DFT results

When hexagonal dilithium peroxide [P63/mmc] is calculated with r2SCAN+U, the average volume per atom is 8.0 Å³ per atom. Experimentally, it has a volume of 8.47 Å³/atom (diffraction).